Q: What does PET-OMat-S (machine-learned potential) give for tetragonal CaSi2?
A: The elastic stiffness coefficient c44 is 31.74 GPa, the ν (Hill average) is 0.304, the longitudinal wave speed cL in a polycrystal is 6.299 km/s, the isotropic aggregate VS is 3.341 km/s and the θD from the mean sound velocity is 403.1 K.

Task: estimate the PET-OMat-S (machine-learned potential) result for LuNi2Sb (P63/mmc).
Answer: elastic stiffness coefficient c44 58.59 GPa, highest phonon frequency at q = 0 for the cell used in the calculation 208.8 1/cm, ν (Hill average) 0.309, longitudinal wave speed cL in a polycrystal 4.262 km/s, isotropic aggregate VS 2.240 km/s and θD from the mean sound velocity 290.4 K

Task: estimate the PET-MAD-S 1.6 (machine-learned potential) result for CuAu-ordered CuInSe2.
Answer: elastic stiffness coefficient c44 30.36 GPa, ν (Hill average) 0.339, longitudinal wave speed cL in a polycrystal 3.917 km/s, isotropic aggregate VS 1.935 km/s and θD from the mean sound velocity 222.4 K
When CuInSe2 (I-42d) is measured, the Poisson's ratio is 0.35 (polycrystal, 295 K, from pulse-echo speeds of sound). When CuInSe2 (chalcopyrite, I-42d) is measured, the Debye temperature is 218 K. When CuInSe2 (diamond-like, I-42d) is measured, the longitudinal speed of sound is 3.77 km/s (literature experiment) and the transverse speed of sound is 2.1 km/s (literature experiment).

Task: estimate the PET-OMAD-S (machine-learned potential) result for In2AlPBi2 (I-4m2).
Answer: elastic stiffness coefficient c44 26.24 GPa, ν (Hill average) 0.308, longitudinal wave speed cL in a polycrystal 3.364 km/s, isotropic aggregate VS 1.773 km/s and θD from the mean sound velocity 187.2 K